Comparing methods with experiment: net moment

CuCr2Se4 (Fd-3m). Calculations give 0.735 μB/atom with DFT (PBEsol), 0.811 μB/atom with HSE06 hybrid DFT and 0.751 μB/atom with r2SCAN meta-GGA. In the lab it is 0.7157 μB (saturation moment per atom, single crystal, magnetization), 0.719 μB/atom (give or take 0.13, at 4.2 K, by magnetisation measurement) and 0.706 μB (saturation moment per atom, spinel, 4 K).

cubic Laves phase ErAl2. Calculations give 0.851 μB/atom with DFT (PBE), 0.832 μB/atom with DFT (PBEsol) and 1.049 μB/atom with r2SCAN meta-GGA. In the lab it is 2.37 μB (saturation moment per atom, C15).

CaCu5-type ThCo5. Calculations give 1.135 μB/atom with r2SCAN meta-GGA, 1.04 μB/atom with DFT (PBE) and 1.013 μB/atom with DFT (PBEsol). In the lab it is 0.783 μB (saturation moment per atom, 0 K).

L12 Fe3Ge. Calculations give 2.11 μB/atom with HSE06 hybrid DFT, 1.489 μB/atom with DFT-LDA and 1.575 μB/atom with DFT (PBE). Measurements give 1.65 μB (saturation moment per atom, cubic).